{"compound": "SiO2", "space_group": "C222_1", "method": "DFT-LDA", "volume [Å³/atom]": 12.9, "observed": "volume 15.08 Å³/atom (diffraction)"}
{"compound": "ZrRuBi", "space_group": "P-62m", "method": "DFT (PBEsol)", "volume [Å³/atom]": 19.7}
{"compound": "Bi2RuAlO6", "space_group": "R-3", "method": "DFT (PBEsol)", "volume [Å³/atom]": 11.5}
{"compound": "TiS2", "space_group": "P-3m1", "method": "DFT-LDA", "volume [Å³/atom]": 17.3, "observed": "volume 18.96 Å³/atom (diffraction)"}